Simulation summary

At the LDA level, InAu8 (I4/mmm) shows a calculated energy gap of 0.00 eV. At the GGA-PBEsol level, Ni2In3 (P-3m1) (+2.4% uniaxial strain along [0001], other dimensions held) (remark: doubtful) shows a strain energy per atom of 6.034 meV atom⁻¹. According to HSE06+D3, MoF6 (P-31m) (remark: doubtful: two programs disagree under rev-vdW-DF2) has a unit cell dimension a of 5.070 angstrom and a unit-cell parameter c of 4.790 angstrom. At the GW (G0W0@r2SCAN) level, Al2F3 (C2/m) (on the lattice of In2F3) shows a calculated minimum direct energy gap of 2.095 eV and a median of the optical transition energies of 2.472 eV. According to HSE06+D3, C20H17ClN2O4 (P1) (at 2 GPa) has a calculated energy gap of 4.15 eV. According to r²SCAN, NiZrHf2Si4 (Pmm2) has a volume of 16.3 Å³/atom. According to TASK, Zn2Pb3S2Te3 (Imm2) has a calculated energy gap of 0.86 eV. According to GGA-PBEsol, HfZrGeO6 (P3m1) has a heat of formation of -2.73 eV atom⁻¹. According to BLYP, NiPt2 (Cmcm) has a magnetic moment of 0.39 μB per atom. In experiments on SnZnCu2S4 (I-4), the volume is 20.02 Å³/atom (293 K, diffraction). According to PET-OMat-S (machine-learned potential), SnZnCu2S4 (Fmm2) has a volume of 20.3 Å³/atom. According to HSE06, K2SI3Br3 (Fmm2) has a m_e* of 0.30 mₑ. According to TASK, MoCuO4 (C2/c) has a magnetic moment of 0.17 μB per atom. According to r2SCAN+D3(BJ), C6H16B2Cl4N2 (P-1) (+3% equibiaxial strain in (001)) has a m_e* of 1.10 mₑ. At the HSE06+D3 level, C18H10Cl2O2S2 (P-1) (under uniaxial strain of +1.5% in the [100] direction) shows a maximum first-shell O–neighbour separation r_max of 1.224 angstrom and an average lateral strain of -0.341 %. According to r²SCAN, Pb3SnSSe3 (Cm) has a calculated energy gap of 0.36 eV. At the evGW@r2SCAN level, WInLaO6 (P312) shows a calculated minimum direct energy gap of 5.086 eV. Experimentally, Ar (Fm-3m) has a band gap of 14.2 eV (fcc). At the rev-vdW-DF2 level, fcc Ar shows a calculated energy gap of 8.47 eV. At the r²SCAN level, LuZnSn2 (P4/nmm) shows a bulk modulus B of 69 GPa. At the HSE12s level, PtHfS3Te (P3m1) (under uniaxial strain of +1.5% in the [0001] direction) shows a calculated energy gap of 0.85 eV. According to r²SCAN, AlIrF6 (R-3) has a bulk modulus B of 55 GPa. According to r²SCAN, Zr6C (P-31m) has a mass per unit volume of 6.237 g/cm^3, a mean nearest-neighbour distance of 2.280 angstrom, a unit cell dimension a of 5.717 angstrom, a unit-cell parameter c of 5.262 angstrom and an average distance from the Zr site to its first coordination shell of 2.280 angstrom. At the PET-OMAD-S (machine-learned potential) level, TiWSi2C4 (P3m1) (P3m1-ordered, unlike-pair fraction 30%) shows a heat of formation of 0.07 eV atom⁻¹. According to MACE-MPA-0 (machine-learned potential), Cr4Al3 (I4/mmm) (-1.6% biaxial strain in the (001) plane) has a volume of 12.8 Å³/atom. At the MACE-MPA-0 (machine-learned potential) level, Ga2Cu2Sr (P4/nmm) shows a volume of 19.4 Å³/atom.